DFT results

## ZnO (F-43m, No. 216), +2% biaxial strain parallel to (001)
Tersoff (force field) results
volume: 11.9 Å³/atom
observed: unstrained ZnO (P63mc): volume 11.90 Å³/atom (298 K, diffraction)